When the (001) surface of RhNi4Cu4 (I4/mmm) (5.3 Å film) is calculated with DFT-PBEsol, the surface energy is 2.35 J/m². When monoclinic BiAuPtBaSb (P2₁/m) is calculated with DFT-PBEsol (remark: without LO-TO splitting), the highest zone-center phonon is 176 cm⁻¹. We ran DFT (r2SCAN) on a substitutional Co impurity at the Cu site in orthorhombic In₄CuAg (Fmmm) (1 out of 4) and found that its density of states within about 0.4 eV of the Fermi level is 0.418 states/eV per atom. We ran DFT (r2SCAN) on a neutral vacancy on the Rb sublattice in tetragonal CdMgRb₂F₆ (P4/mmm) (40-atom supercell, referenced to the pure elements) and found that its formation energy is 6.83 eV. We ran r2SCAN+rVV10 on Na substituting for Si (site 2 of 2) in α-Si3N4 (P31c) (1 in 24) (remark: doubtful: the cell isn't fully relaxed) and found that its computed widest gap near the Fermi level is 4.260 eV and its computed gap between filled and empty levels is 0.141 eV. In experiments on undoped Si3N4 (P31c), the optical gap is 5.6 eV (powder, diffuse reflectance edge). When a (112̄0)-oriented surface of rhombohedral FeNi₃ (R3̄m) (6.2 Å thick layer) is calculated with HSE12s (remark: doubtful: it includes the strain energy of another functional's geometry), the surface energy is 1.14 J/m². We ran SevenNet-l3i5 (machine-learned potential) on Ba2PdAu6Si (R-3m) and found that its formation energy is -0.55 eV per atom. When a substitutional Au impurity at the Cu site (site 2 of 2) in tetragonal Cu₃Pt (I4/mmm) (1 out of 24) is calculated with hybrid DFT (HSE06), the density of states within about 0.4 eV of the Fermi level is 0.241 states/eV per atom. We ran r2SCAN+rVV10 on a substitutional Hf impurity at the Ti site in hexagonal Au₃Ni₂Ti₃ (P6̄2m) (1 out of 9) and found that its substitution energy is -0.31 eV. We ran DFT (LDA) on a neutral vacancy on the Mo sublattice in tetragonal MoTa₂HfC₄ (I4̄m2) (32-atom simulation cell) and found that its density of states within about 0.4 eV of the Fermi level is 0.321 states/eV per atom. We ran r2SCAN+D3(BJ) on triclinic GaAuTe₂ (P1) and found that its lattice constant a is 4.338 Å, its lattice constant b is 7.519 Å and its lattice constant c is 8.193 Å. We ran PET-MAD-S 1.6 (machine-learned potential) on Nb2VC2 (P4/mbm) and found that its volume is 11.2 Å³ per atom. We ran PET-OMat-S+D3(BJ) (machine-learned potential) on a (101)-oriented surface of tetragonal Li₄SSe (P4/mmm) (6.7 Å thick layer) and found that its surface energy is 0.58 J/m². We ran DFT (r2SCAN) on monoclinic NiCr₈ (C2/m) (remark: doubtful: the cells may differ in a second way, such as a distortion that only some of them made, so their differences needn't come from the stated change) and found that its lattice constant a is 8.888 Å. We ran DFT (LDA) on a substitutional Fe impurity at the Ta site (next to 5 Se and 1 Te) in monoclinic W₂Ta₂Se₇Te (Pm) (1 out of 4) and found that its density of states within about 0.4 eV of the Fermi level is 0.367 states/eV per atom, its spin polarisation near the Fermi level is 19.55 % and its largest spin moment on one atom is 1.274 μB. We ran PBEsol+D3(BJ) on a (001)-oriented surface of monoclinic bismuth dioxide (BiO₂) (C2/c) (9.3 Å thick layer) and found that its computed band gap is 0.00 eV. In experiments on bulk BiO2 (C2/c), the optical gap is 2.0 eV (at an unstated temperature). We ran r2SCAN+D3(BJ) on a sheet of rhombohedral V₂CAs₂ (R3̄m) (2L) and found that its cleavage energy is 0.55 J/m². We ran DFT-PBEsol on a neutral vacancy on the Sn sublattice in a sheet of ZnSnTe₂ (36-atom simulation cell) (remark: doubtful) and found that its work function is 5.63 eV. We ran DFT (r2SCAN) on the (11-20) surface of Ti2GeN (R-3m) (4.5 Å film) and found that its work function is 3.22 eV. When PtTeSe4 (P-1) is calculated with rVV10, the bulk modulus is 40 GPa. We ran hybrid DFT (HSE06) on a neutral vacancy on the La sublattice (6-fold site) in tetragonal CuLa₃N₃ (P4/mmm) (28-atom simulation cell) and found that its density of states within about 0.4 eV of the Fermi level is 0.129 states/eV per atom. We ran SevenNet-l3i5 (machine-learned potential) on Hf3ZrC4 (P4/mmm) and found that its volume is 12.7 Å³ per atom. When a (110)-oriented surface of tetragonal GaIn₄Sc₅ (P4/mmm) (9.0 Å thick layer) is calculated with DFT (r2SCAN), the computed band gap is 0.00 eV. We ran hybrid DFT (HSE06) on a (100)-oriented surface of tetragonal Fe₂LuSi₂ (I4/mmm) (7.7 Å thick layer) and found that its density of states within about 0.2 eV of the Fermi level is 0.278 states/eV per atom, its spin polarisation near the Fermi level is 41.63 % and its largest spin moment on one atom is 2.702 μB. We ran DFT (r2SCAN) on the (010) surface of ScNiGa2 (Cmcm) (9.5 Å film) and found that its work function is 3.39 eV. When tetragonal CuPtSc (I4mm) is calculated with DFT (LDA), the computed band gap is 0.00 eV. We ran HSE12s on a substitutional H impurity at the N site (site 2 of 2) in rhombohedral Al₈C₃N₄ (R3̄m) (1 out of 12) and found that its density of states within about 0.4 eV of the Fermi level is 0.062 states/eV per atom. We ran DFT-PBEsol on triclinic Al₆GaP₃As₄ (P1̄) and found that its density of states within about 0.4 eV of the Fermi level is 0.362 states/eV per atom. When a neutral Pt-on-Sb antisite defect in triclinic Pt₅SrSb (P1̄) (42-atom simulation cell) is calculated with DFT-PBEsol, the density of states within about 0.4 eV of the Fermi level is 0.735 states/eV per atom. We ran r2SCAN+rVV10 on a neutral Si-on-Co antisite defect in tetragonal CoHfSi (P4/nmm) (24-atom supercell, referenced to the pure elements) and found that its formation energy is 0.76 eV. When a substitutional Co impurity at the Al site in B8 aluminum phosphide (1 out of 18) is calculated with mBEEF, the density of states within about 0.4 eV of the Fermi level is 0.137 states/eV per atom. When a substitutional Hg impurity at the Al site in orthorhombic Al₂SrSe₄ (Cccm) (1 out of 16) is calculated with PBEsol+D3(BJ) (remark: doubtful: it includes the strain energy of another functional's geometry), the substitution energy is 2.90 eV.